Simulation summary

Q: What does MACE-MPA-0 (machine-learned potential) give for ordered Ti0.5Zr0.5Cu (P4mm, No. 99) (remark: without LO-TO splitting)?
A: The highest zone-center phonon frequency is 248 cm-1.

Task: estimate the DFT-LDA result for B2CS (I-42d, No. 122).
Answer: hole mass (harmonic mean over directions) 0.326 m_e, shear modulus (Hill average) 227.3 GPa, Young's modulus (Hill average) 514.5 GPa, elastic constant C11 481.3 GPa and elastic constant C12 89.28 GPa

Q: What does HSE06 hybrid DFT give for ordered CaCd0.5Zn0.5O2 (I-42m, No. 121)?
A: The formation energy is -2.03 eV/atom.

Task: estimate the r²SCAN+SOC result for Ag2PtF6 (R-3, No. 148) (+2.25% shear strain between [1-100] and [0001]).
Answer: energy relative to the unstrained cell 0.231 meV/atom and shear stress 0.233 GPa

Q: What does HSE06 hybrid DFT give for Ca3InO (Pm-3m)?
A: The density of states within about 0.2 eV of the Fermi level is 0.510 states/eV per atom.

Q: What does r2SCAN meta-GGA give for PtSiS (Pca21, No. 29)?
A: The volume is 16.3 Å³/atom.

Task: estimate the r²SCAN+D3(BJ) result for ordered Ge0.5Si0.5C (P-6m2, No. 187) (+1% uniaxial strain along [11-20]) (remark: without LO-TO splitting).
Answer: highest zone-center phonon frequency 928 cm-1

Q: What does r²SCAN+D3(BJ) give for ZrSnSSe3 (Cm, No. 8) (remark: without LO-TO splitting)?
A: The highest zone-center phonon frequency is 311 cm-1.

Task: estimate the r2SCAN meta-GGA result for CoNi2Ag (R-3m, No. 166) (remark: without LO-TO splitting).
Answer: highest zone-center phonon frequency 287 cm-1

Q: What does r2SCAN meta-GGA give for BaGa2Te4 (Cccm, No. 66) (remark: doubtful)?
A: The hole mass (harmonic mean over directions) is 0.612 m_e.

Task: estimate the DFT (PBEsol) result for Ta2FeCoPd4 (Cmmm, No. 65).
Answer: net magnetic moment 0.37 μB/atom

Task: estimate the r2SCAN meta-GGA result for Ga3Al4As7 (I-4m2, No. 119).
Answer: lowest optical phonon at the zone centre (negative if imaginary) 51.39 cm⁻¹, mean lattice thermal conductivity at 300 K 35.18 W/(m K), lattice thermal conductivity across the c axis at 300 K 41.56 W/(m K) and mean lattice thermal conductivity at 300 K with a single isotope of each element 35.64 W/(m K)

Task: estimate the r2SCAN meta-GGA result for BaPdP (P63/mmc, No. 194) (remark: doubtful).
Answer: resistivity from phonons at 300 K (along c) 526.8 μΩ cm

Q: What does r2SCAN meta-GGA give for Ba2NiLi (R3m, No. 160)?
A: The lattice constant a is 4.536 Å, the lattice constant c is 25.15 Å, the density is 3.782 g/cm³ and the mean distance to the nearest neighbour is 2.989 Å.

Task: estimate the MACE-MPA-0 (machine-learned potential) result for LaNiRuGe2 (I-4m2, No. 119).
Answer: bulk modulus 88 GPa

Q: What does HSE06 hybrid DFT give for SrCaPt3Zn (R3m, No. 160) (remark: without LO-TO splitting)?
A: The highest zone-center phonon frequency is 216 cm-1.

Q: What does rev-vdW-DF2 give for rock-salt CdO?
A: The volume is 13.3 Å³/atom.
As measured, it has a volume of 12.94 Å³/atom (diffraction).

Q: What does rVV10 give for HfSnPtS6 (P3m1, No. 156)?
A: The elastic constant C13 is 17.90 GPa, the elastic constant C33 is 36.94 GPa, the elastic constant C44 is 11.81 GPa and the Poisson's ratio (Hill average) is 0.249.

Q: What does DFT-LDA give for CsLaHgBr6 (P312, No. 149) (at 1 GPa) (remark: without LO-TO splitting)?
A: The highest zone-center phonon frequency is 181 cm-1.

Task: estimate the rVV10 result for HfNbSe3Te (P3m1, No. 156).
Answer: density of states within about 0.2 eV of the Fermi level 0.549 states/eV per atom

Task: estimate the HSE06 hybrid DFT result for CuBiW2O8 (P1, No. 1) (-0.5% biaxial strain in the (001) plane).
Answer: theoretical band gap 2.29 eV
In experiments on unstrained CuBiW2O8 (P1), the band gap is 1.8 eV (powder, UV-visible absorption).

Task: estimate the PET-OMAD-S (machine-learned potential) result for TiSi3C4 (P3m1, No. 156).
Answer: formation energy -0.16 eV/atom

Q: What does SevenNet-0 (machine-learned potential) give for Hf2TiNbN (P4/mmm, No. 123)?
A: The bulk modulus is 141 GPa.

Q: What does DFT (PBEsol) give for Mg2NiN2 (C2/m, No. 12) (+3% biaxial strain in the (001) plane)?
A: The volume is 12.2 Å³/atom.